DFT results

Compound  Symmetry  Case  Functional  Result  lab value
HfGeO4  I41/a  +2.25% uniaxial strain along [110]  SevenNet-0 (machine-learned potential)  E(ε) − E(0) 3.597 meV per atom; uniaxial stress (tension positive) 4.852 GPa  -
NaNbS2  P63/mmc  +3% biaxial strain parallel to (11-20), zero out-of-plane strain  DFT (PBEsol)  mean nearest-neighbour (NN) spacing 2.598 Å; shortest bond length from Nb to its first coordination sphere 2.501 Å; d_max from Nb to its first coordination shell 2.524 Å  -
AlB5P6  Cm  uniaxial strain ∥ [100]: +1.6%  DFT (PBE)  d_max from P to its first coordination shell 2.260 Å; average transverse strain -0.245 %  -
ilmenite-type O3SiZn  R-3  -  DFT (PBE)  average volume per atom 9.3 Å3/atom  O3SiZn (C2/c): volume 11.05 Å³/atom (diffraction)
ordered ScIn0.5Ga0.5O3  R3  uniaxial strain ∥ [0001]: -2%  DFT (PBEsol)  calculated direct band gap 3.310 eV  -
diamond cubic Si  -  -  DFT-LDA  average volume per atom 19.6 Å3/atom  volume 20.02 Å³/atom (diffraction)
α-CsCl  Pm-3m  -  GW (G0W0 from PBE)  calculated band gap 7.83 eV  band gap 8.3 eV (CsCl type, mostly low-temperature values)
ordered Si0.5Sn0.5  R-3m  -  PET-OMAD-S (machine-learned potential)  bulk modulus K 57 GPa  -
CVW  Pmn21  uniaxial strain ∥ [100]: +0.8%  DFT (PBEsol)  average volume per atom 11.6 Å3/atom  -
ordered Sn0.5Ge0.5Se0.5Te0.5  Pmn21  -  GLLB-SC  harmonic mean of the directional hole effective masses 0.204 m_e  -
CoFe  Amm2  -  MEAM (force field)  average volume per atom 11.5 Å3/atom  CoFe (Pm-3m): volume 11.66 Å³/atom (diffraction)
Nb2CuAl  Pmmm  -  LDA (VWN)  electronic density of states near the Fermi level (within about 0.2 eV) 0.657 states/eV per atom; mean magnitude of the group velocity on the Fermi surface 3.812 10⁵ m/s  -